DFT results

orthorhombic AgCuLi5 (Imm2); PBEsol; density of states within about 0.4 eV of the Fermi level: 0.359 states/eV per atom
monoclinic ordered In0.5GaAl0.5O3 (C2/c), (001) surface plane, 7.8 Å film; LDA (remark: doubtful: it includes the strain energy of another functional's geometry); surface energy: 1.5 J/m²
tetragonal GaPd4Y5 (P4/mmm); PET-OMat-S (machine-learned potential); volume: 22 Å³ per atom
hexagonal Cu4Ge2Mn3 (P-62m), (10-10) surface plane, 6.0 Å film; HSE06; work function: 4.4 eV
monoclinic ordered InP0.6Sb0.4 (C2), (100) surface plane, 19.4 Å film; r2SCAN; electron affinity: 3.5 eV
trigonal ordered In0.5Al0.5As0.25Sb0.75 (P3m1); r2SCAN; formation energy: -0.3 eV per atom
monoclinic CaMg8Rh4 (C2/m), neutral magnesium-site vacancy (next to 1 Ca, 5 Mg and 4 Rh), 26-atom cell; HSE06; density of states within about 0.4 eV of the Fermi level: 0.334 states/eV per atom
monoclinic BaIn2O4 (P21/m), gallium atom occupying an indium lattice site (site 1 of 2), 1 in 8; HSE06; theoretical widest gap near the Fermi level: 3.691 eV; theoretical gap between filled and empty levels: 3.691 eV [lab value: undoped BaIn2O4 (monoclinic, P21/c): band gap 2.8 eV (powder, diffuse reflectance)]
tetragonal AuMg4Pd5 (P4/mmm), (110) surface plane, 9.1 Å film; HSE06 (remark: doubtful); density of states within about 0.2 eV of the Fermi level: 0.313 states/eV per atom
monoclinic Se8Sn3Zr (P2/m), indium atom occupying a tin lattice site (site 1 of 2), 1 in 9; r2SCAN+D3(BJ); lattice constant a: 8.924 Å; lattice constant b: 3.814 Å; lattice constant c: 9.191 Å; mean distance from the doped site to its 6 nearest neighbours: 2.751 Å; change in volume per atom: -1.132 %
orthorhombic AlGa2Ru3 (Cmmm), (010) surface plane, 19.0 Å film; HSE06; density of states within about 0.2 eV of the Fermi level: 0.699 states/eV per atom
rhombohedral O3ScV (R-3), (11-20) surface plane, 7.7 Å film; PBEsol; net magnetic moment: 0.4 μB per atom